Simulation summary

Q: What does optB86b-vdW give for Cr$_{2}$ThGe$_{2}$ (space group I4/mmm) (at 7.5 GPa)?
A: The calculated band gap is 0.00 eV.

Q: What does TASK give for KTlCdSiS4 (space group I222)?
A: The calculated band gap is 4.04 eV.

Q: What does HSE give for V2Ti2O7 (space group Fd-3m) (on the lattice of Al2Ti2O7)?
A: The calculated band gap is 2.39 eV.

Task: estimate the HSE06+D3(BJ) result for ReWMoNbSe$_{8}$ (space group Pmm2) (+1.5% biaxial strain in the (010) plane).
Answer: calculated band gap 0.00 eV

Q: What does HSE06+D3 give for ordered WS$_{0.5}$SeTe$_{0.5}$ (space group P3m1) (+1.6% biaxial strain in the (0001) plane, other dimensions held)?
A: The calculated band gap is 0.80 eV.

Q: What does HSE12s give for VInMgCl$_{6}$ (space group P312)?
A: The calculated band gap is 0.00 eV.

Task: estimate the evGW0@r²SCAN result for InZnRbCl$_{6}$ (space group P312).
Answer: calculated band gap 6.91 eV

Q: What does HSE06+D3(BJ) give for C$_{4}$H$_{16}$Cl$_{4}$FeN$_{2}$ (space group P2$_{1}$/c) (at 0.5 GPa)?
A: The calculated band gap is 3.66 eV.

Q: What does TPSSh give for ordered Ga$_{0.5}$Al$_{0.5}$BAs$_{2}$ (space group Amm2)?
A: The calculated band gap is 1.22 eV.

Q: What does HSE give for MnCs$_{2}$Cl$_{5}$Br (space group I4mm) (spins up-up-down)?
A: The calculated band gap is 2.01 eV.

Q: What does r²SCAN+SOC give for W$_{2}$Zr$_{2}$N$_{3}$ (space group C2/m) (-1.6% uniaxial strain along [100])?
A: The calculated band gap is 0.00 eV.

Q: What does HSE give for In$_{6}$Pd (space group P4/mmm)?
A: The calculated band gap is 0.00 eV.

Task: estimate the r²SCAN result for Ag2CuPTe4 (space group I-4) (remark: doubtful: the gap is so narrow that the bands may be crossed or inverted).
Answer: calculated band gap 0.05 eV

Q: What does HSE give for beta-V$_{2}$Zn$_{2}$O$_{7}$ (space group C2/m) (-4.5% biaxial strain in the (001) plane, other dimensions held)?
A: The calculated band gap is 3.69 eV.

Q: What does r²SCAN give for Tl$_{2}$TaTi$_{3}$C$_{2}$ (space group P3m1)?
A: The calculated band gap is 0.00 eV.

Q: What does DFT-LDA give for ordered Mg$_{2}$Zn$_{0.5}$Hg$_{0.5}$As$_{2}$ (space group P3m1)?
A: The calculated band gap is 0.00 eV.

Task: estimate the HSE03 result for WPdSi (space group Pnma) (on the lattice of TiPdSi).
Answer: calculated band gap 0.00 eV

Task: estimate the TM result for Tl$_{3}$Pu (space group Pm$\bar{3}$m).
Answer: calculated band gap 0.00 eV

Q: What does r²SCAN+D3(BJ) give for TaSe$_{5}$ (space group Cmcm) (-0.5% biaxial strain in the (100) plane)?
A: The calculated band gap is 0.00 eV.

Q: What does r²SCAN give for Fe2Co4Si3Ge (space group Pmm2) (-1% uniaxial strain along [001])?
A: The calculated band gap is 0.00 eV.

Experimentally, SiC (R3m) has a band gap of 2.85 eV (21R, 77 K, indirect, exciton energy gap, optical absorption).
Q: What does DFT-LDA give for 21R-SiC?
A: The calculated band gap is 1.88 eV.

Experimentally, unstrained Hf3N4 (I-43d) has a band gap of 2.05 eV (soft X-ray absorption and emission spectroscopy).
Task: estimate the HISS result for cubic Hf$_{3}$N$_{4}$ (space group I$\bar{4}$3d) (+2.4% uniaxial strain along [111]).
Answer: calculated band gap 2.46 eV

Experiment gives unstrained HgO (Pnma) a band gap of 2.2 eV.
Q: What does r²SCAN+D4 give for HgO (space group P3221) (-1.5% biaxial strain in the (10-10) plane)?
A: The calculated band gap is 1.68 eV.

Q: What does GGA-PBEsol give for AuPd$_{3}$Cr (space group C2/c) (spins ferromagnetic)?
A: The calculated band gap is 0.00 eV.